In the lab, Rb (Im-3m) shows a band gap of 0 eV (a metal, no gap). According to PBEsol+D3, Rb [Im-3m, no. 229] has a calculated band gap of 0.00 eV.
At the HSEsol level, Ac2O3 [P-3m1] (-2% biaxial strain in the (0001) plane) shows a calculated band gap of 4.76 eV.
At the DFT-PBEsol level, Y2NiPdGe [Imm2] shows a calculated band gap of 0.00 eV.
According to HSEsol, AsCdNaO4 [I-4, no. 82] has a calculated band gap of 4.13 eV.
In experiments on unstrained O7Sr3Ti2 (I4/mmm), the optical gap is 3.22 eV (taken as an indirect gap, at an unstated temperature, by photocurrent spectroscopy). At the DFT-PBEsol level, Ruddlesden–Popper O7Sr3Ti2 [I4/mmm, no. 139] (biaxially strained by -0.75% in the (100) plane) shows a calculated band gap of 1.89 eV.
According to DFT-HSE06, AlPd4U [F-43m, no. 216] has a calculated band gap of 0.00 eV.
Experimentally, O2Si (phase not stated) has a band gap of 9.0 eV (indirect). At the DFT (LDA) level, β-quartz O2Si shows a calculated band gap of 5.48 eV.
At the HSE06+D3 level, COTe [R3m, no. 160] shows a calculated band gap of 3.98 eV.
At the DD-PBE0 level, AlInNa2Te4 [I-4, no. 82] shows a calculated band gap of 2.64 eV.
At the rMS-RPBEl level, 1T-S2Ta (-1.5% axial strain in the [11-20] direction) shows a calculated band gap of 0.00 eV.
According to SOGGA, SiTiZr [Pnma, no. 62] has a calculated band gap of 0.00 eV.
According to DFT-r2SCAN, AuBiGe4Sb4 [P2, no. 3] (P = 3 GPa) has a calculated band gap of 0.00 eV.